Computed values

SrRh2Zn, (11-20) thin film, about 11 Å thick (on the ordered crystal's own axes), with Ir for the outermost Rh by HISS → work function 3.7 eV
ordered Cd0.75Hg0.25Se [Pmn2_1, orthorhombic], substitutional Tl impurity at the Hg site (Tl_Hg), 1 in 4 by DFT (r2SCAN) → lattice constant a 8.732 Å, lattice constant b 7.564 Å, lattice constant c 7.133 Å, mean distance from the doped site to its 4 nearest neighbours 2.843 Å, change in volume per atom 1.412 %
NiTe [R3m, rhombohedral] by r2SCAN+D3(BJ) → volume 21 Å³/atom [observed: NiTe (P63/mmc): volume 18.15 Å³/atom (diffraction)]
CsNaPbF6 [P312], neutral F vacancy, 27-atom cell by evGW0@r2SCAN (remark: doubtful) → calculated widest gap near the Fermi level 4.378 eV
SrSi6 [Cmcm], Ni substituting for Si (site 2 of 3), 1 in 36 by r2SCAN-L → density of states within about 0.4 eV of the Fermi level 0.293 states/eV per atom
SrMgAu2Zn2 [P-3m1, trigonal], (11-20) surface, 6.7 Å film by rMS-RPBEl → work function 3.4 eV
ordered In0.2Ga0.8P0.2Sb0.8 [R3m, rhombohedral], (11-20) surface, 8.6 Å film by hybrid DFT (HSE06) → ionization potential 5.0 eV
MnRh6Al5 [Cmmm, orthorhombic], (010) surface, 18.9 Å film by DFT (PBEsol) → magnetic moment 0.4 μB/atom